Within r2SCAN, monoclinic BaPd(SeO3)2 (C2/m, No. 12) is found to have a calculated least direct gap of 2.02 eV. Within HSE06, tetragonal BeCrO4 (I-4, No. 82) is found to have a calculated least direct gap of 4.09 eV. K2SnO3 (Pnma) was studied in HSE06, where its calculated least direct gap equals 3.94 eV and its calculated band gap with spin-orbit coupling equals 3.94 eV. Within r2SCAN, BaPoO3 (R-3) is found to have a calculated least direct gap of 3.44 eV. wolframite-type ScTaO4 (P2/c, No. 13) was studied in r2SCANh, where its calculated least direct gap equals 5.60 eV and its density equals 6.93 g/cm³. Within HSE06, chalcopyrite CuBS2 is found to have a calculated least direct gap of 2.76 eV. As measured, it has a band gap of 3.61 eV (powder, UV-Vis diffuse reflectance). Within HSE06, monoclinic YAsO3 (P2_1/c, No. 14) is found to have a calculated least direct gap of 3.94 eV. Within HSE06, ZrOS (P213) is found to have a calculated least direct gap of 4.24 eV. Within HSE06, monoclinic Ca2PbF8 (C2/m, No. 12) is found to have a calculated least direct gap of 4.78 eV. hexagonal KBr (P6_3/mmc, No. 194) was studied in r2SCAN, where its calculated least direct gap equals 4.99 eV. Experimentally, KBr (NaCl structure, Fm-3m) has a band gap of 7.5 eV (approximate value). Within r2SCAN, TlLaI (R-3m) is found to have a calculated least direct gap of 0.94 eV. monoclinic Ba2ZnPN (P2_1/m, No. 11) was studied in r2SCAN, where its calculated least direct gap equals 1.03 eV.